First-principles data

When unstrained PbSiO3 (P2/c) is measured, the volume is 14.93 Å³/atom (diffraction). DFT (r2SCAN) predicts that PbSiO3 (Pm-3m, #221) (biaxially strained by -1.5% in the (001) plane) has a volume per atom of 10.1 Å³ per atom. r²SCAN+SOC predicts that MgPb3SnS5 (R3m) has a heat of formation of -0.72 eV/atom. DFT (r2SCAN) gives LiLuS2 (I41/amd) a heat of formation of -2.10 eV/atom. DFT-PBEsol predicts that Cd2Hg2ZnSe5 (R3m, #160) has a lowest ω_opt(Γ) (< 0 if imaginary) of 19.41 cm⁻¹. vdW-DF2 gives TaPd2Ni (P4/mmm, #123) (biaxially strained by -2.4% in the (001) plane) (remark: without LO-TO splitting) a top zone-centre optical mode of 214 cm⁻¹. HISS gives YAg5 (F-43m, #216) a volume per atom of 19.9 Å³ per atom. DFT (r2SCAN) gives Co3NiCu2Sn2 (Fmmm, #69) (remark: doubtful: it relaxed to a cell whose proportions differ from the given one's by over 8%) a net magnetic moment μ of 0.56 μB/atom. hybrid DFT (HSE06) predicts that Sc2O (P-3m1, #164) has an electronic DOS in a window of about ±0.2 eV centered on the Fermi energy of 0.636 states/eV per atom and a mean Fermi velocity ⟨vF⟩ of 3.626 10⁵ m/s. In the lab, unstrained SiC (phase not stated) shows a band gap of 2.86 eV (indirect). DFT-PBEsol predicts that 27R-SiC (R3m, #160) (+2% uniaxial deformation along [0001]) has a calculated Eg of 1.82 eV. DFT (r2SCAN) gives Fe2Co3Ge (P-3m1, #164) an electronic DOS in a window of about ±0.2 eV centered on the Fermi energy of 0.212 states/eV per atom, a DOS spin polarization near EF of 39.40 % and a largest single-site spin moment (m_max) of 3.152 μB. DFT (LDA) gives monoclinic As2Se3 (P21/c) (-3% uniaxial strain along [001], other dimensions held) (remark: doubtful: it relaxed to a cell whose proportions differ from the given one's by over 8%) an energy difference ΔE with respect to the unstrained lattice of 7.169 meV per atom and an axial stress under uniaxial loading (tensile positive) of -3.462 GPa. DFT-PBEsol gives Nb2Mo2CN3 (P3m1) a volume per atom of 10.3 Å³ per atom. DFT (LDA) gives TlSnSe3 (P-31m) (remark: without LO-TO splitting) a top zone-centre optical mode of 232 cm⁻¹. DFT (r2SCAN) predicts that Al3PSb2 (P3m1, #156) (cell parameters taken from Ga3PSb2) (remark: without LO-TO splitting) has a top zone-centre optical mode of 428 cm⁻¹. DFT (r2SCAN) gives CrB-type YCo a calculated Eg of 0.00 eV. r²SCAN+rVV10 predicts that In2CoNiSb2 (R3m, #160) has a heat of formation of -0.11 eV/atom. DFT (r2SCAN) predicts that Ba3Cu2O5 (Immm) has a volume per atom of 16.2 Å³ per atom. DFT-PBEsol predicts that Ta2O5 (Pmmn, #59) (biaxially strained by +1.5% in the (001) plane) has a largest normal-mode wavenumber at the simulation cell's Brillouin-zone center of 931.3 cm⁻¹, an energy difference ΔE with respect to the unstrained lattice of 10.07 meV per atom and an average of the two in-plane principal stresses (tension taken as positive) of 7.787 GPa. PET-MAD-S 1.6 (machine-learned potential) gives InAl3AsSb3 (Amm2) a Debye temperature from elastic constants of 257.9 K. hybrid DFT (HSE06) gives CdZnSn2As4 (I-4) (at 3 GPa) a volume per atom of 25.7 Å³ per atom. DFT (LDA) gives In5AlAs6 (P3m1, #156) (-2.25% strain along the [1-100] axis, no transverse cell relaxation) a calculated Eg of 0.00 eV. DFT-PBEsol predicts that Cr6AlGaN2 (Fm-3m, #225) has a lowest ω_opt(Γ) (< 0 if imaginary) of 124.3 cm⁻¹. DFT-PBEsol predicts that GaB3Sb3As (Pmm2, #25) (remark: doubtful: the gap is so narrow that the bands may be inverted) has a hole effective mass (harmonic mean over directions) of 0.185 m₀. r²SCAN+D3(BJ)-ATM predicts that Fr2AgGaF6 (Fm-3m) (remark: doubtful) has a hole effective mass (harmonic mean over directions) of 2.452 m₀. DFT-PBEsol gives Ga5In3N6As2 (P3m1, #156) an electronic DOS in a window of about ±0.4 eV centered on the Fermi energy of 0.107 states/eV per atom. DFT (r2SCAN) predicts that LaNiO3 (Imma, #74) (+2.25% [010]/[001] shear strain) (remark: without LO-TO splitting) has a top zone-centre optical mode of 606 cm⁻¹. DFT-PBEsol predicts that AgAlF6 (R-3, #148) has a heat of formation of -2.15 eV/atom. r²SCAN+rVV10 gives Pb5S4Te (R-3m, #166) (remark: doubtful) a me* of 0.16 m₀. PET-OMAD-S (machine-learned potential) gives SiSn (Pmma) (+3.6% biaxial strain in the (001) plane) an energy difference ΔE with respect to the unstrained lattice of 15.42 meV per atom and an average of the two in-plane principal stresses (tension taken as positive) of 2.620 GPa. DFT (LDA) gives CsYHgBr6 (P312) (remark: doubtful: it relaxed to a cell whose proportions differ from the given one's by over 8%) a heat of formation of -1.69 eV/atom. SevenNet-0 (machine-learned potential) predicts that CdMoN2 (P63/mmc, #194) (remark: without LO-TO splitting) has a top zone-centre optical mode of 648 cm⁻¹. hybrid DFT (HSE06) gives YPtGe3 (I4mm, #107) an electronic DOS in a window of about ±0.2 eV centered on the Fermi energy of 0.225 states/eV per atom.